formula  symmetry  case  method  result  measured
TiS  P-6m2  uniaxial strain ε = -2% along [0001]  DFT (PBE)  volume 15 Å³ per atom  unstrained TiS (R-3m): volume = 14.86 Å³/atom (diffraction)
fcc Ni  -  -  DFT (PBEsol)  elastic constant C12 185.8 GPa; elastic constant C44 150.4 GPa; largest spin moment on one atom 0.667 μB; Poisson's ratio (Hill average) 0.297; longitudinal speed of sound in a polycrystal 6.320 km/s; transverse speed of sound in a polycrystal 3.396 km/s  C12 = 154.9 GPa (single crystal, 300 K), C44 = 131.7 GPa (0 K), ordered moment = 0.6 μB (fcc, for Ni, 0 K, neutron diffraction), Poisson's ratio = 0.31 (fcc, 298 K), longitudinal speed of sound = 6030 m/s, transverse speed of sound = 3000 m/s (298 K)